Simulation summary

Within r2SCAN, KCaCl3 (potassium calcium trichloride) (#148) is found to have an electronic contribution to the dielectric constant from r2SCAN of 2.40.
La3CI6 (#2) was studied in r2SCAN, where its electronic contribution to the dielectric constant from r2SCAN equals 4.95.
wurtzite-derived Mg2PN3 was studied in r2SCAN, where its electronic contribution to the dielectric constant from r2SCAN equals 3.97.
Within r2SCAN, delafossite copper aluminum dioxide (#166) is found to have an electronic contribution to the dielectric constant from r2SCAN of 5.25. As measured, CuAlO2 (R-3m) has an electronic permittivity of 3.6 (single crystal, along c, refractive index from interference fringes).
Within r2SCAN, chalcopyrite CuAlS2 (I-42d) is found to have an electronic contribution to the dielectric constant from r2SCAN of 6.00.
defect chalcopyrite zinc aluminum selenide was studied in r2SCAN, where its electronic contribution to the dielectric constant from r2SCAN equals 5.71.
orthorhombic sodium borofluoride was studied in r2SCAN, where its electronic contribution to the dielectric constant from r2SCAN equals 1.71.
Within r2SCAN, InPaF8 (P-4) is found to have an electronic contribution to the dielectric constant from r2SCAN of 2.97.
Within r2SCAN, MgP2O6 (C2/c) is found to have an electronic contribution to the dielectric constant from r2SCAN of 2.49.
K2NaAlP2 (#72) was studied in r2SCAN, where its electronic contribution to the dielectric constant from r2SCAN equals 5.21.
RbScS2 (#166) was studied in r2SCAN, where its electronic contribution to the dielectric constant from r2SCAN equals 5.14.
Within r2SCAN, SrBiO2Br (#63) is found to have an electronic contribution to the dielectric constant from r2SCAN of 4.17.
BeCO3 (beryllium carbonate) (#142) was studied in r2SCAN, where its electronic contribution to the dielectric constant from r2SCAN equals 2.38.
Within r2SCAN, NiZr2S4 (#8) is found to have an electronic contribution to the dielectric constant from r2SCAN of 16.02.
Within r2SCAN, AgBiI4 (silver tetraiodobismuthate) (#10) is found to have an electronic contribution to the dielectric constant from r2SCAN of 6.95.
Within r2SCAN, NbIBr3 (C2) is found to have an electronic contribution to the dielectric constant from r2SCAN of 6.00.
BaSrNF (R3m) was studied in r2SCAN, where its electronic contribution to the dielectric constant from r2SCAN equals 4.67.
KSrCl3 (R-3) was studied in r2SCAN, where its electronic contribution to the dielectric constant from r2SCAN equals 2.34.
Bi2O2S (bismuth oxysulphide) (#62) was studied in r2SCAN, where its electronic contribution to the dielectric constant from r2SCAN equals 9.55.
Within r2SCAN, Tl2CuScBr6 (#225) is found to have an electronic contribution to the dielectric constant from r2SCAN of 5.06.
Within r2SCAN, Ba2Zn(BO3)2 (#166) is found to have an electronic contribution to the dielectric constant from r2SCAN of 3.46.
CaO2 (calcium dioxide) (#33) was studied in r2SCAN, where its electronic contribution to the dielectric constant from r2SCAN equals 3.21.
Tl3BaCl5 (I4/mmm) was studied in r2SCAN, where its electronic contribution to the dielectric constant from r2SCAN equals 4.03.
Within r2SCAN, CaZrO3 (calcium zirconium trioxide) (#161) is found to have an electronic contribution to the dielectric constant from r2SCAN of 4.13.